{"formula": "Fe2O3", "sg": "R-3c", "experiment": "volume 10.09 Å³/atom (diffraction)", "xc": "r²SCAN+rVV10", "remark": "doubtful", "V/N [A^3/atom]": 10.3}
{"formula": "SnReS4", "sg": "Cm", "xc": "rVV10", "V/N [A^3/atom]": 21.1}
{"formula": "InGa3Al2P6", "sg": "Pmm2", "xc": "PET-OMAD-S (machine-learned potential)", "V/N [A^3/atom]": 21.0}
{"formula": "Zn2SSe", "sg": "P-4m2", "case": "at 1.5 GPa", "xc": "HSE06 hybrid DFT", "V/N [A^3/atom]": 21.1}
{"formula": "BaCaS2", "sg": "R-3m", "xc": "r2SCAN meta-GGA", "V/N [A^3/atom]": 27.9}
{"formula": "Mg2La2Ag3AuIn2", "sg": "C2", "xc": "SevenNet-0 (machine-learned potential)", "V/N [A^3/atom]": 24.2}
{"formula": "B5PAsSb3", "sg": "Imm2", "case": "at 1 GPa", "xc": "PET-OMAD-S (machine-learned potential)", "V/N [A^3/atom]": 15.4}
{"formula": "Al3AsSb2", "sg": "P3m1", "xc": "r2SCAN meta-GGA", "V/N [A^3/atom]": 27.3}